compound  space group  case  theory  result  observed
Ba2TiPbO6 (barium titanium lead oxide)  P4/mmm  at 5 GPa  DFT (r2SCAN)  volume 13.8 Å³ per atom  -
LaCuOSe  P4/nmm  -2.4% biaxial strain in (001), no Poisson relaxation  DFT (PBEsol)  static permittivity 17.9  -
cubic TiS2  -  -  DFT (r2SCAN)  volume 19.7 Å³ per atom  TiS2 (C2/m): volume = 39.12 Å³/atom (diffraction)
MnSe  R-3m  -1% biaxial strain in the (0001) plane  DFT (PBE)  volume 19.4 Å³ per atom  unstrained MnSe (P63mc): volume = 24.70 Å³/atom (diffraction)
ScYSi2O7  C2  -  DFT (PBEsol)  energy of formation -3.30 eV per atom  -
antifluorite Rb2Se  Fm-3m  -  PBE0  computed band gap 3.45 eV  -
zinc-blende GaSb  F-43m  +0.75% biaxial strain in the (110) plane  DFT (PBEsol)  energy relative to the unstrained cell 1.060 meV/atom; mean in-plane stress, positive in tension 0.778 GPa  -
YAl2N3 (yttrium aluminum nitride)  P-3m1  -  LDA (VWN)+SOC  computed band gap 0.55 eV  -
InGaSeTe  Cm  -1.5% biaxial strain in the (100) plane  MACE-MPA-0 (machine-learned potential)  energy relative to the unstrained cell 3.574 meV/atom; mean in-plane stress, positive in tension -1.507 GPa  -
Si2CGe  I-42d  +1% biaxial strain in the (001) plane  DFT (LDA)  volume 14.6 Å³ per atom  -
rock-salt ZnO  Fm-3m  -  DFT (PBEsol)  longitudinal speed of sound in a polycrystal 6.353 km/s; transverse speed of sound in a polycrystal 3.163 km/s; elastic Debye temperature 494.5 K  ZnO (P63mc): longitudinal speed of sound = 6.4 km/s (300 K), transverse speed of sound = 3 km/s; ZnO (wurtzite, P63mc): Debye temperature = 416 K (extrapolated to 0 K)
Sc-Al-Ru compound Sc4Al3Ru  Im-3m  -  DFT (PBE)  density of states within about 0.2 eV of the Fermi level 0.601 states/eV per atom; shear modulus (Hill average) 56.30 GPa; Young's modulus (Hill average) 140.6 GPa; elastic constant C11 128.6 GPa; elastic constant C12 75.69 GPa; elastic constant C44 92.83 GPa  -